Calculated properties

CdZn3Si4As8 [P1] by HSE06, with r2SCAN's spin-orbit correction => theoretical cell absorber E_g 1.66 eV
KMgZnSbTe [Pnma], light: 638, lifetime: 1, gap: HSE06, bands: semilocal, shift: 0.62 by HSE06, with r2SCAN's spin-orbit correction and a shift set by hand (remark: with an input set by hand) => theoretical cell absorber E_g 1.73 eV
Cu3In2Ga3P2S6 [P-4m2, #115] by HSE06, with r2SCAN's spin-orbit correction => theoretical cell absorber E_g 1.47 eV
LiInSe2 [Pna21, #33], light: 450, lifetime: 1, gap: HSE06, bands: semilocal by HSE06, with r2SCAN's spin-orbit correction => theoretical cell absorber E_g 2.54 eV [measured: band gap = 2.83 eV (300 K, UV-vis-NIR transmission)]
LiCd2InTe4 [I-42m, #121] by HSE06, with r2SCAN's spin-orbit correction => theoretical cell absorber E_g 1.68 eV
ordered Hg0.25Zn0.75Se [I-42m, #121], light: lamp, lifetime: 1, gap: HSE06, bands: semilocal by HSE06, with r2SCAN's spin-orbit correction => theoretical cell absorber E_g 1.56 eV
Cu10In4Ga5AlS20 [P1] by HSE06, with r2SCAN's spin-orbit correction => theoretical cell absorber E_g 1.81 eV
YCuOSe [P4/nmm, #129], light: 520, lifetime: 1, gap: HSE06, bands: semilocal, shift: -0.12 by HSE06, with r2SCAN's spin-orbit correction and a shift set by hand (remark: with an input set by hand) => theoretical cell absorber E_g 2.26 eV [measured: optical gap = 2.58 eV (polycrystal, bulk sample)]